| Crystal | Space group | Functional | Calculated band gap [eV] | measured |
|---|---|---|---|---|
| chalcopyrite CdGeP₂ | #122 | TASK | 1.83 | band gap 1.8 eV |